Computed values

Calculations on ZrPtS4 [C2/m] with SCAN yield a m_h* (harmonic average over directions) of 0.840 m0. With GGA-PBE, we obtain for CuCo₂As [No. 62] a lattice constant a of 6.603 Å, a unit-cell edge length b of 6.774 Å and a unit cell dimension c of 4.570 Å. Calculations on ordered Ge₀.₅Si₂.₅N₄ [No. 82] with SevenNet-l3i5 (machine-learned potential) yield an average volume per atom of 10.0 Å3/atom. Calculations on K2NiF4-type strontium orthotitanate with GGA-PBEsol yield a static k value of 59.3. In experiments on it, the static permittivity is 42 (polycrystal, microwave dielectric measurement). Calculations on ordered Cd₀.₅Zn₀.₅Te [No. 115] (+0.8% uniaxial strain along [001]) with Stillinger-Weber (force field) yield an elastic strain energy of 0.272 meV atom⁻¹ and a uniaxial normal stress (compression negative) of 0.353 GPa. With GGA-PBE, we obtain for CdPbSTe [No. 123] (at 2 GPa) a mean density of states in a window of roughly ±0.2 eV centred on E_F of 0.145 states/eV per atom. Calculations on zinc oxide (ZnO) with DFT-LDA yield a computed E_gap of 0.81 eV. In the lab, it shows a band gap of 3.3 eV (hexagonal). With MACE-MPA-0 (machine-learned potential), we obtain for SnHfPb₂O₆ [No. 87] an average volume per atom of 14.1 Å3/atom. Calculations on inverse perovskite PbBa₃O with SevenNet-l3i5 (machine-learned potential) yield a v_L (polycrystal) of 3.095 km/s, a polycrystalline shear wave velocity of 1.599 km/s and a θ_D^el of 164.1 K. Calculations on WHfO₅ [No. 6] with GGA-PBE yield an average volume per atom of 13.9 Å3/atom. With WC, we obtain for stannite Cu2MnSnS4 [I-42m] (+1.5% biaxial strain in the (100) plane, other dimensions held) a highest spin moment of any atom of 4.295 μ_B. Experimentally, unstrained Cu2MnSnS4 (I-42m) has an ordered moment of 4.28 μB (single crystal, for Mn, 2 K, single-crystal neutron diffraction). Calculations on VZr₃N [No. 63] with PET-OMat-S (machine-learned potential) yield an E_f of -0.65 eV/atom. With GGA-PBEsol, we obtain for a 2D form of ZrSeTe a workfunction of 4.96 eV. Calculations on PtMo [No. 187] (at 8 GPa) with DFT-LDA yield an average volume per atom of 14.3 Å3/atom. Calculations on a 2D form of tin dioxide (SnO₂) with MACE-MPA-0+D3(BJ) (machine-learned potential) yield a mean in-plane stiffness (2D Young's modulus) of 111.9 N/m. With GGA-PBEsol, we obtain for high tridymite (silica) (-0.8% uniaxial strain along [0001]) a mean strain normal to the load axis of 0.217 %. With GGA-PBEsol, we obtain for VZn₄N₄ [No. 215] a lattice constant a of 4.695 Å, a mass density of 5.914 g/cm³, a ⟨d_NN⟩ of 1.994 Å, a minimum distance from Zn to its nearest neighbors of 2.075 Å and a maximum distance from Zn to its first-shell neighbors of 2.347 Å. With GGA-PBEsol, we obtain for TiGa₂InSb₄ [No. 25] a mass density of 5.360 g/cm³, a ⟨d_NN⟩ of 2.686 Å, a lattice constant a of 4.371 Å, a unit-cell edge length b of 4.417 Å, a unit cell dimension c of 12.66 Å and an average nearest-neighbor distance at the 4-coordinate Ti site of 2.696 Å. With GGA-PBE, we obtain for Mn2SbPb [P-6m2] (+1% biaxial strain in the (0001) plane) an average volume per atom of 21.6 Å3/atom. With GGA-PBE, we obtain for a 2D form of ordered GaTe₀.₅Se₀.₅ (+4.5% uniaxial strain along a shortest lattice vector, other dimensions held) a minimum optical phonon frequency ω_min at the Γ point (imaginary modes negative) of 46.91 1/cm. With r2SCAN meta-GGA, we obtain for TiHfBa₃O₇ [No. 107] (remark: doubtful) a m_h* (harmonic average over directions) of 5.455 m0. With HSE06 hybrid DFT, we obtain for Mn₂Te₃ [No. 167] (+1.6% biaxial strain in the (0001) plane) a computed E_gap of 0.00 eV. With GFN1-xTB (tight binding), we obtain for ordered Ge₀.₁Si₀.₉ [No. 8] (at 6 GPa) a m_h* (harmonic average over directions) of 0.281 m0. With PBE+U, we obtain for Al₂Co₃LiO₈ [No. 160] an average volume per atom of 9.2 Å3/atom. With MACE-MPA-0 (machine-learned potential), we obtain for CoRh2CuAl8 [Cmmm] an E_f of -0.48 eV/atom. With GGA-PBEsol, we obtain for ordered Hf₀.₂₅Ti₀.₇₅O₂ [No. 21] (+1.5% biaxial strain in the (010) plane) a computed direct band gap of 2.116 eV. Calculations on CrRuCN [No. 186] with DFT-LDA yield a mean density of states in a window of roughly ±0.2 eV centred on E_F of 0.709 states/eV per atom. With rev-vdW-DF2, we obtain for zinc silicon nitride (ZnSiN₂) [No. 187] (on the lattice of ZnGeN2) a mean density of states in a window of roughly ±0.2 eV centred on E_F of 0.431 states/eV per atom. Calculations on ZnHgSSe [No. 156] with r²SCAN+D3(BJ) yield an average volume per atom of 24.0 Å3/atom. With GGA-PBEsol, we obtain for ScGaN2 [R-3m] an average volume per atom of 10.3 Å3/atom. Calculations on Al₂CoRu [No. 123] (+6.75% shear strain between [110] and [001]) with MACE-MPA-0 (machine-learned potential) yield an elastic strain energy of 21.41 meV atom⁻¹ and a shear stress τ of 8.087 GPa. With LAK, we obtain for Co₂Sc₃Ge₃ [No. 63] (+2% biaxial strain in the (001) plane, other dimensions held) a mean density of states in a window of roughly ±0.4 eV centred on E_F of 0.596 states/eV per atom.